Calculations on rhombohedral AlGa6As6Sb (space group R3m) ((11-20) biaxial strain, ε = -3%) with PET-OMat-S+D3(BJ) (machine-learned potential) yield a cell volume per atom of 22.8 A^3/atom. Calculations on IrSn4 (space group Ccce) with r2SCAN+rVV10 yield a mean density of states in a window of roughly ±0.2 eV centred on E_F of 0.358 states/eV per atom. Calculations on rhombohedral Mn3VSe6 (space group R-3) (biaxially strained by +1.6% in the (0001) plane, cell otherwise fixed) with PBEsol+DMFT yield a largest lasting magnetic moment of any d shell in the paramagnetic regime of 4.169 Bohr magnetons and a max. instantaneous d moment of 4.257 Bohr magnetons. With PET-OMAD-S (machine-learned potential), we obtain for rhombohedral V2NbC2 (space group R-3m) a Hill shear modulus of 108.5 GPa, an aggregate Young's modulus Y (VRH) of 281.4 GPa, a second-order elastic constant C11 of 419.7 GPa, a second-order elastic constant C12 of 119.1 GPa, a second-order elastic constant C13 of 148.0 GPa and a second-order elastic constant C33 of 400.4 GPa. With mBEEF, we obtain for alpha-CdUO4 a cell volume per atom of 12.7 A^3/atom. As measured, CdUO4 (Cmmm) has a volume of 14.09 Å³/atom (diffraction). With r²SCAN, we obtain for FeCoPtNi5 (space group Pmm2) (remark: doubtful: it includes the strain energy of another functional's geometry) an enthalpy of formation of -0.09 eV atom⁻¹. Calculations on trigonal Ni7PtGe4 (space group P-3m1) with optB88-vdW (remark: doubtful: it includes the strain energy of another functional's geometry) yield an enthalpy of formation of -0.23 eV atom⁻¹. Calculations on monoclinic C2N2O6S2 (space group C2/c) (at a pressure of 6 GPa) with PET-OMat-S+D3(BJ) (machine-learned potential) yield a lowest zone-center optical phonon frequency (negative if imaginary) of 80.72 1/cm. Calculations on rhombohedral SnKS2 (space group R-3m) with r²SCAN yield a B_0 of 40 GPa. With GW (G0W0@r2SCAN), we obtain for orthorhombic HgSr2AsSb (space group Cmc21) ((001) biaxial strain, ε = +1%) a theoretical direct band gap of 0.406 eV. Calculations on rhombohedral PbLa2CaO6 (space group R-3) with TASK yield a median photon energy of the optical transitions of 9.503 eV. With GGA-PBEsol, we obtain for rhombohedral Ga2Au2TiMg2 (space group R-3m) an enthalpy of formation of -0.44 eV atom⁻¹. With PBEsol+DMFT, we obtain for monoclinic NbTa4CrC6 (space group P2/m) a largest lasting magnetic moment of any d shell in the paramagnetic regime of 1.545 Bohr magnetons and a max. instantaneous d moment of 2.368 Bohr magnetons. With LDA, we obtain for LuCo (space group R-3m) (remark: doubtful: it includes the strain energy of another functional's geometry) an enthalpy of formation of 0.22 eV atom⁻¹. With MACE-MPA-0 (machine-learned potential), we obtain for Na2Rb2TeSe (space group Imma) a cell volume per atom of 38.6 A^3/atom. Calculations on monoclinic SnZrSSe3 (space group Cm) with MACE-MPA-0 (machine-learned potential) (remark: doubtful: it includes the strain energy of another functional's geometry) yield an enthalpy of formation of -0.81 eV atom⁻¹. Calculations on monoclinic TaW2ZrSi4 (space group C2/m) with r²SCAN yield a mean density of states in a window of roughly ±0.2 eV centred on E_F of 0.551 states/eV per atom. With r²SCAN, we obtain for cubic Fe3V (space group Pm-3m) (remark: doubtful) an enthalpy of formation of 0.04 eV atom⁻¹. With SCAN, we obtain for tetragonal In8Cd (space group I4/mmm) (at a pressure of 2 GPa) a mean density of states in a window of roughly ±0.2 eV centred on E_F of 0.386 states/eV per atom. With optB88-vdW, we obtain for KCaNb2O6 (space group Cmmm) (remark: doubtful: it includes the strain energy of another functional's geometry) an enthalpy of formation of -3.08 eV atom⁻¹. With GGA-PBEsol, we obtain for orthorhombic BiGaPt2Hf2 (space group Pmm2) a cell volume per atom of 20.6 A^3/atom. With r2SCAN+D3(BJ), we obtain for MgBi2Te4 (space group R-3m) (remark: doubtful) an electron effective mass m* of 0.16 mₑ. Calculations on monoclinic AlBPSb (space group Pm) ((001) biaxial strain, ε = -1%) with HSE (remark: doubtful: the k-mesh, or the interpolation on it, may be too coarse) yield a mean density of states in a window of roughly ±0.2 eV centred on E_F of 0.073 states/eV per atom. With r²SCAN, we obtain for tetragonal CuCoTi6 (space group I4/mmm) a second-order elastic constant C33 of 164.8 GPa, a second-order elastic constant C44 of 78.66 GPa, a ν_H of 0.310, a longitudinal wave velocity of the polycrystalline aggregate of 6.181 km/s, a polycrystalline shear wave velocity of 3.241 km/s and a Debye temperature from elastic wave velocities of 435.2 K. Calculations on C2N2O2Se (space group Pnma) (at 1 GPa) with rVV10 yield a cell volume per atom of 14.5 A^3/atom. With MACE-MPA-0 (machine-learned potential), we obtain for rhombohedral ScGe3S6H3 (space group R3m) a lowest zone-center optical phonon frequency (negative if imaginary) of -206.9 1/cm. Calculations on trigonal Pt2RhNi3 (space group P3m1) with MACE-MPA-0 (machine-learned potential) yield an enthalpy of formation of 0.06 eV atom⁻¹. With r²SCAN, we obtain for triclinic Sn2AuPdNi8 (space group P-1) (at a pressure of 5 GPa) a lattice parameter a of 4.480 Å, a unit cell dimension b of 5.936 Å, a lattice constant c of 6.461 Å, a mass density of 11.12 g/cc, an average distance from each atom to its closest neighbor of 2.542 Å and a shortest Au nearest-neighbour distance of 2.569 Å. Calculations on orthorhombic Zn4SeTe3 (space group Cmmm) with SCAN+rVV10 yield a cell volume per atom of 21.7 A^3/atom. With MACE-MPA-0 (machine-learned potential), we obtain for orthorhombic Co5Ge (space group Cmmm) a cell volume per atom of 11.3 A^3/atom. With GGA-PBEsol, we obtain for rhombohedral Sc4SeTe2 (space group R-3m) ((11-20) biaxial strain, ε = +1%) a cell volume per atom of 23.8 A^3/atom. With PET-OMat-S (machine-learned potential), we obtain for Ti2Co2Pd2GaAl (space group P-4m2) a second-order elastic constant C44 of 77.33 GPa, a ν_H of 0.399, a longitudinal wave velocity of the polycrystalline aggregate of 4.987 km/s, a polycrystalline shear wave velocity of 2.045 km/s and a Debye temperature from elastic wave velocities of 285.8 K.